DFT results

1. CaMgAu2 (P4/mmm), (110) surface, 4.8 Å film: HSE06 hybrid DFT (remark: doubtful: it includes the strain energy of another functional's geometry) surface energy per unit area 0.69 J m⁻²
2. hexagonal Nb2RhAl3 (P63/mmc): MS0 (remark: doubtful: it includes the strain energy of another functional's geometry) ΔH_f -0.66 eV/atom
3. trigonal Au2AgInSb (P3m1), neutral silver-on-antimony antisite defect (Ag_Sb), vs. pure elements, 30 atoms/cell: OFR2 (remark: doubtful: it includes the strain energy of another functional's geometry) formation enthalpy 0.31 eV
4. monoclinic PdTeO3 (P21/m): HSE06 hybrid DFT m_e* 0.56 m_e
5. Nb3WC4 (Fmm2): r2SCAN meta-GGA D(E) averaged from about 0.4 eV below to about 0.4 eV above E_F 0.562 states/eV per atom, excess enthalpy over a mechanical mixture of P-6m2 WC and P-6m2 NbC 11.35 meV per atom
6. monoclinic Ba4PI5 (C2/m), (010) surface plane, 9.7 Å thin film: HSE12s theoretical direct band gap 2.349 eV
7. trigonal Ga2TeSe (P3m1), 2D form, 1-layer: r2SCAN+D3(BJ) (remark: doubtful) electron affinity (EA) 3.61 eV
8. tetragonal Fe2Al (I41/amd), (110) surface plane, 5.0 Å thin film: PBEsol+DMFT theoretical E_g 0.00 eV
9. beta-cristobalite silicon dioxide (I-42d), iron on the silicon site (Fe_Si), 1 out of 8: DD-r2SCANH theoretical highest occupied to lowest unoccupied eigenvalue gap 4.164 eV, total spin moment m_s of the cell 4 Bohr magnetons, maximum local spin moment 3.797 Bohr magnetons
10. tetragonal SrSc2In3 (P4/mmm), neutral scandium-on-indium antisite defect (Sc_In) (13-fold site), cell size N_atoms = 24: OFR2 D(E) averaged from about 0.4 eV below to about 0.4 eV above E_F 0.872 states/eV per atom
11. rhombohedral RhTeS2 (R-3m), (11-20) surface plane, 7.1 Å thin film: r2SCAN meta-GGA surface energy per unit area 0.69 J m⁻²
12. rhombohedral SbAgSe2 (R-3m): DFT-LDA D(E) averaged from about 0.4 eV below to about 0.4 eV above E_F 0.189 states/eV per atom
13. ilmenite-type ZnGeO3 (R-3), (10-11) surface, 16.5 Å film: HSE06 hybrid DFT theoretical E_g 3.62 eV
14. half-Heusler TiPtGe (F-43m), Gd substituting for Ti, 1 in 8: GGA-PBEsol (remark: doubtful) total spin moment m_s of the cell 7.771 Bohr magnetons, maximum local spin moment 6.940 Bohr magnetons
15. hcp gold: GGA-PBEsol (remark: doubtful) D(E) averaged from about 0.4 eV below to about 0.4 eV above E_F 0.321 states/eV per atom
16. orthorhombic Sr2Ag (Pnma), (100) surface plane, 8.8 Å thin film: HSE06 hybrid DFT (remark: doubtful: it includes the strain energy of another functional's geometry) surface energy per unit area 0.41 J m⁻²
17. tetragonal TbCuSb2 (P4/nmm): GGA-PBEsol D(E) averaged from about 0.2 eV below to about 0.2 eV above E_F 1.891 states/eV per atom, spin polarisation of the electronic states near the Fermi level -83.84 %, maximum local spin moment 5.831 Bohr magnetons; vs experiment: ordered moment = 7.8 μB (for Tb, at 1.4 K, by neutron diffraction, on a powder)
18. orthorhombic HfZrZn4 (Immm), (100) surface plane, 4.3 Å thin film: r2SCAN meta-GGA D(E) averaged from about 0.2 eV below to about 0.2 eV above E_F 1.228 states/eV per atom
19. Sr2TiO3F2 (P4/nmm): HSE06 hybrid DFT theoretical largest energy gap near the Fermi level 3.967 eV, theoretical highest occupied to lowest unoccupied eigenvalue gap 3.967 eV; vs experiment: band gap = 3.36 eV (powder, 295 K, diffuse reflectance)
20. trigonal KLi2LuSb2 (P-3m1), (11-20) surface plane, 4.6 Å thin film: HSEsol theoretical direct band gap 1.503 eV
21. hexagonal MnCuGa (P-6m2), (11-20) surface plane, 8.1 Å thin film: BEEF-vdW net magnetic moment μ 1.07 Bohr magnetons per atom
22. orthorhombic SiS2 (Ibam), Li substituting for Si, 1 in 12: r2SCAN meta-GGA total spin moment m_s of the cell 1 Bohr magnetons, maximum local spin moment 0.287 Bohr magnetons
23. triclinic Pt2NiPdS8 (P-1): r2SCAN+rVV10 volume per atom 17.7 Å³ per atom
24. TaSi2 (P3212), Pb substituting for Ta, 1 in 9: vdW-DF3-opt2 (remark: doubtful: it includes the strain energy of another functional's geometry) energy of substitution 5.99 eV
25. Ag3Cu4 (R3): HSE12s D(E) averaged from about 0.4 eV below to about 0.4 eV above E_F 0.227 states/eV per atom
26. RhPCl2, arsenic on the phosphorus site (As_P) in a sheet, 1 out of 9: GGA-PBEsol (remark: doubtful) VBM depth below vacuum 6.85 eV
27. BaY3Ru, (001) slab, ≈13-Å-thick layer with the outermost Ba substituted by Sr, indices in the ordered crystal's lattice basis: GGA-PBEsol work function φ 2.94 eV
28. monoclinic PdCu4 (C2/m), (010) surface plane, 5.5 Å thin film: r2SCAN+rVV10 (remark: doubtful) D(E) averaged from about 0.2 eV below to about 0.2 eV above E_F 0.406 states/eV per atom
29. tetragonal MgTi2Sn (P4/mmm), indium on the magnesium site (In_Mg), 1 out of 8: r2SCAN+rVV10 D(E) averaged from about 0.4 eV below to about 0.4 eV above E_F 0.882 states/eV per atom
30. Ti5V3C2N2 (Cm), (010) surface, 3.4 Å film: PET-OMat-S (machine-learned potential) surface energy per unit area 2.32 J m⁻²
31. monoclinic InAl2B2As5 (Cm): HSE06 hybrid DFT ΔH_f -0.17 eV/atom
32. hexagonal lanthanum indate (P63/mmc), (11-20) surface plane, 7.6 Å thin film: HSE06 hybrid DFT theoretical direct band gap 3.620 eV